[PBE] tetragonal TiTaNbC3 (I4mm), [110] axis strained uniaxially by -0.5%: volume per atom = 11 Å³/atom
[r2SCAN] monoclinic Nb3WC2 (Cm), [001] axis strained uniaxially by -1%: volume per atom = 14 Å³/atom
[PBE] orthorhombic ordered In0.4Ga0.4Al0.2Sb (Imm2), under biaxial strain of +1.5% in the (001) plane: volume per atom = 33 Å³/atom
[MACE-MPA-0 (machine-learned potential)] tetragonal YMnBi2 (I4/mmm), under biaxial strain of +3% in the (100) plane: volume per atom = 27 Å³/atom
[LDA] Cs2Zn3N2Se (P6/mmm), at 4.5 GPa: volume per atom = 24 Å³/atom
[PBE] rhombohedral Sb2Al3P2As3 (R3m): volume per atom = 27 Å³/atom
[MACE-MPA-0 (machine-learned potential)] LaNaOS (P4/nmm): volume per atom = 20 Å³/atom
[r2SCAN] monoclinic ordered GaP0.2As0.6Sb0.2 (Cm): volume per atom = 23 Å³/atom
[PBEsol] trigonal ScBiIn2O6 (P-3m1): volume per atom = 14 Å³/atom
[MACE-MPA-0 (machine-learned potential)] cubic V6PtPd (Pm-3), under biaxial strain of +1.5% in the (001) plane: volume per atom = 14 Å³/atom
[PBEsol] rhombohedral Ag2I3 (R-3c), pressure: 3 GPa: volume per atom = 28 Å³/atom
[PBE] tetragonal Ba2BiTaO6 (P4/mmm), pressure: 2.5 GPa: volume per atom = 16 Å³/atom
[PBE] RbAlSiO4 (P63): volume per atom = 16 Å³/atom
[PBEsol] hexagonal CrFeGe (P-62m): volume per atom = 12 Å³/atom
[optB88-vdW] KLaSnNbO6 (F-43m), at 2.5 GPa: volume per atom = 13 Å³/atom
[PBEsol] aktashite (Cu6Hg3As4S12), [0001] axis strained uniaxially by -3%: volume per atom = 20 Å³/atom [measured: unstrained Cu6Hg3As4S12 (R3): volume = 20.31 Å³/atom (diffraction)]
[PBE] hexagonal Li2Fe3TeO8 (P6_3mc): volume per atom = 11 Å³/atom
[PBE] tetragonal IrRh2Sn (I4/mmm), [001] axis strained uniaxially by +3.6%: volume per atom = 16 Å³/atom
[PET-OMAD-S (machine-learned potential)] orthorhombic ZrVW (Imma), under biaxial strain of +2.4% in the (010) plane: volume per atom = 17 Å³/atom
[MACE-MPA-0 (machine-learned potential)] trigonal PdTe2 (P-3m1), [1-100] axis strained uniaxially by -1%: volume per atom = 25 Å³/atom [measured: unstrained PdTe2 (P-3m1): volume = 23.90 Å³/atom (113 K, diffraction)]
[r2SCAN] Pt2Pd3Ge2Si3 (P3m1), at 10 GPa: volume per atom = 16 Å³/atom
[PET-MAD-S 1.6+D3(BJ) (machine-learned potential)] rhombohedral Cd7S4Se3 (R3m): volume per atom = 26 Å³/atom
[PET-MAD-S 1.6+D3(BJ) (machine-learned potential)] trigonal ordered MoS1.5Se0.5 (P3m1): volume per atom = 18 Å³/atom
[PET-OMat-S (machine-learned potential)] rhombohedral Ru2PtNi2Si10 (R3m): volume per atom = 15 Å³/atom